DFT results

- SrPd2As2 (space group I4/mmm), (100) surface, 6.7 Å film: PBE vacuum work function 3.89 eV
- silver bismuth disulfide (space group R-3m), (11-20) surface, 6.1 Å film: PW91 vacuum work function 4.58 eV
- LuIn3 (space group Pm-3m), (111) surface, 7.8 Å film: r²SCAN vacuum work function 4.02 eV
- Au, (110) film, about 9 Å thick, with Ag for the outermost Au: LDA vacuum work function 4.71 eV
- graphite (C) (space group P63/mmc), sheet, 1 layer: rev-vdW-DF2 vacuum work function 4.40 eV; vs measured: C (graphene, P63/mmc): work function = 4.34 eV (monolayer, film)
- GaVC2 (space group P3m1), (11-20) surface, 8.4 Å film: PBEsol vacuum work function 4.21 eV
- HfCoNiSi2 (space group I-4m2), (100) surface, 3.7 Å film: r²SCAN (remark: doubtful: the cells may differ in a second way, such as a distortion that only some of them made, so their differences needn't come from the stated change) vacuum work function 4.40 eV
- rock-salt cadmium(II) telluride, (110) surface, 10.7 Å film: PBE vacuum work function 4.72 eV; vs measured: CdTe (F-43m): work function = 5.7 eV (p-type)
- SbGaSe2Te (space group R3m), nanosheet, 3 layers: PBE+D4 (remark: doubtful) vacuum work function 4.24 eV
- gallium(III) antimonide (space group I-4m2), (100) surface, 16.3 Å film: LDA vacuum work function 4.42 eV; vs measured: GaSb (F-43m): work function = 4 eV (single crystal, (100) face, p-type)
- Nb5CN4 (space group I4/m), (110) surface, 14.8 Å film: PBE vacuum work function 3.28 eV
- NiZnS4 (space group P21/c), (010) surface, 11.4 Å film: PBEsol vacuum work function 4.87 eV
- LuTlPI, S atom occupying an I lattice site in a sheet, 25% S: HSE06 (remark: doubtful) vacuum work function 5.67 eV
- SnC (space group Pnnm), (001) surface, 5.3 Å film: PBEsol vacuum work function 4.44 eV
- TaNbN2 (space group P-6m2), (11-20) surface, 5.9 Å film: PBEsol vacuum work function 3.98 eV
- HfZrCN (space group Pmn21), (100) surface, 9.7 Å film: PBE vacuum work function 3.54 eV
- theta-tantalum mononitride, (11-20) surface, 7.3 Å film: PBE vacuum work function 4.40 eV; vs measured: TaN (phase not stated): work function = 4.3 eV (film, approximate, gate metal)
- TaNbC2 (space group P4/mmm), (110) surface, 4.5 Å film: PBEsol vacuum work function 3.44 eV
- TlGaSSe, As atom occupying a S lattice site in a sheet, 25% As: PBE (remark: doubtful) vacuum work function 5.80 eV
- LuScP2 (space group P4/mmm), (110) surface, 5.4 Å film: PBE vacuum work function 4.11 eV
- AuAg, (11-20) film, about 9 Å thick ({110} on the underlying cubic axes): PBEsol vacuum work function 4.69 eV
- Mg6SiGe2 (space group Immm), (001) surface, 6.7 Å film: PBE vacuum work function 3.87 eV
- LiGa3 (space group Pm-3m), (111) surface, 4.6 Å film: PBE vacuum work function 4.03 eV
- CuAl3 (space group Pm-3m), (111) surface, 9.0 Å film: PBEsol vacuum work function 4.10 eV
- MoTi (space group Pm-3m), (110) surface, 8.8 Å film: PBEsol vacuum work function 4.64 eV
- HfTiGeSi3 (space group C2), (100) surface, 8.7 Å film: LDA vacuum work function 4.17 eV
- AgIn (space group P-6m2), (11-20) surface, 6.4 Å film: LDA vacuum work function 4.11 eV
- W2B (space group I4/mcm), (101) surface, 9.0 Å film: r²SCAN vacuum work function 4.35 eV
- CoPd2Ni (space group Pmmm), (110) surface, 4.3 Å film: LDA vacuum work function 5.41 eV
- CoNiAl2 (space group P4/mmm), (110) surface, 6.0 Å film: PBEsol vacuum work function 4.87 eV
- platinum dibismuthide (space group I4/mmm), (100) surface, 5.1 Å film: PBE vacuum work function 4.04 eV
- FeGe2 (space group I4/mcm), (101) surface, 7.5 Å film: PBE (remark: not the ground state) vacuum work function 4.23 eV